Calculated properties

DD-r2SCANH gives Sc substituting for Mo (site 2 of 4) in Mo4SSeTe6 (space group P1) (1 in 16) a theoretical max. energy gap near EF of 0.232 eV, a theoretical ε(lowest unoccupied) − ε(highest occupied) of 0.232 eV, a total magnetic moment per cell of 1 Bohr magnetons and a highest spin magnetic moment among all atomic sites of 0.462 Bohr magnetons. MACE-MPA-0 (machine-learned potential) predicts that S substituting for O in Cs3IrO4 (space group I4/mmm) (1 in 16) has a ΔE_sub of 1.66 eV. GGA-PBEsol predicts that Ge substituting for O (next to 1 Mg and 2 Mo) in wolframite-type MgMoO4 (space group P2/c) (1 in 16) (remark: doubtful) has a theoretical max. energy gap near EF of 1.128 eV. In the lab, undoped MgMoO4 (C2/m) shows a band gap of 4.97 eV (single crystal, optical absorption edge). r2SCAN+rVV10 predicts that a V_Co^0 center (site 2 of 3) in Al6Co3RhRu2 (space group Pm) (36-atom supercell) has an electronic density of states near the Fermi level (within about 0.4 eV) of 0.351 states/eV per atom. HISS gives Bi2MnHf3Sc3 (space group P-62m) an electronic density of states near the Fermi level (within about 0.4 eV) of 0.452 states/eV per atom, a spin polarisation of the electronic states near the Fermi level of 43.20 % and a highest spin magnetic moment among all atomic sites of 3.467 Bohr magnetons. GGA-PBEsol gives the (100) face of Y2MgBaO5 (space group Immm) (film 3.8 angstroms in thickness) an ionization potential (IP) of 4.27 eV. r2SCAN+rVV10 gives the (010) surface of Ta2VO6 (space group C2/m) (5.6 Å film) a highest spin magnetic moment among all atomic sites of 2.343 Bohr magnetons. r²SCAN gives ordered Mg2RuAl0.5In0.5 (space group C2/m) a mean interatomic distance between indium and its 3 nearest neighbouring atoms of 2.671 angstrom and a mean interatomic distance between aluminum and its 3 nearest neighbouring atoms of 2.498 angstrom. PET-OMat-S+D3(BJ) (machine-learned potential) predicts that an I_Te center in stannite-type SnCdCu2Te4 (1 in every 16 substituted) has a ΔE_sub of -0.05 eV. r²SCAN gives the (11-20) surface of RbGeSbBr6 (space group P312) (10.8 Å film) an ionization potential (IP) of 6.48 eV. GGA-PBEsol gives the (100) face of Z-phase CrTaN (space group P4/nmm) (film 4.5 angstroms in thickness) (remark: doubtful) an average nearest-neighbor distance ⟨dNN⟩ of 1.992 angstrom, a height difference between the highest and lowest nuclei in the film of 3.151 angstrom and a shortest interatomic distance of 1.942 angstrom. HSE predicts that an In_Nb center in monoclinic wolframite NbScO4 (1 in every 4 substituted) has a theoretical max. energy gap near EF of 3.062 eV, a theoretical ε(lowest unoccupied) − ε(highest occupied) of 1.458 eV, a total magnetic moment per cell of 2 Bohr magnetons and a highest spin magnetic moment among all atomic sites of 0.694 Bohr magnetons. In experiments on undoped NbScO4 (monoclinic wolframite-type, P2/c), the band gap is 4.8 eV (powder, UV-vis diffuse reflectance). r²SCAN predicts that the (010) face of NiLa5Te2 (space group Pbam) (film 6.3 angstroms in thickness) has a work function of 2.81 eV. HSE predicts that the (010) face of FeSbSe (space group P21/c) (film 6.0 angstroms in thickness) has an ionization potential (IP) of 4.94 eV. HSE predicts that GeSb2Te4 (space group Pbam) has a theoretical VBM–CBM gap of 0.34 eV. r²SCAN gives the (010) face of GaNiLa2Si2 (space group Imm2) (film 4.2 angstroms in thickness) (remark: doubtful: it includes the strain energy of another functional's geometry) a surface energy per unit area of 1.37 J m-2.